We ran vdW-DF-cx on In3AlAs2Sb2 (space group P-4m2) and found that its calculated band gap is 0.00 eV.
In the lab, Cs2SnCl6 (Fm-3m) shows a volume of 30.78 Å³/atom (diffraction). When vacancy-ordered double perovskite Cs2SnCl6 is calculated with BLYP, the volume is 37.2 Å³ per atom.
Experiment gives Fe3GeTe2 (P63/mmc) a saturation moment per atom of 0.7391 μB (2 K, vibrating-sample magnetometry). When Fe3GeTe2 (space group P63/mmc) is calculated with DFT-HSE06, the net magnetic moment is 1.34 μB per atom.
We ran DFT-r2SCAN on HfNb2TiO8 (space group P2/m) and found that its reflectance at 589 nm is 6.993 %, its refractive index at 589 nm is 1.717, its extinction coefficient at 589 nm is 0.045, its refractive index at 193 nm is 1.870 and its extinction coefficient at 193 nm is 1.009.
We ran DFT-PBEsol on Fe5RhNi2 (space group I4/mmm) and found that its volume is 11.4 Å³ per atom.
We ran vdW-DF2 on ScCu2Co (space group P4/mmm) and found that its formation energy is -0.21 eV per atom.
When Al2ZnSnN4 (space group Pm) is calculated with DFT-PBEsol (remark: without LO-TO splitting), the highest zone-center phonon frequency is 723 cm⁻¹.
When Y6NiGe2 (space group P-62m) (+1% biaxial strain in the (10-10) plane) is calculated with PET-OMAD-S (machine-learned potential), the volume is 24.3 Å³ per atom.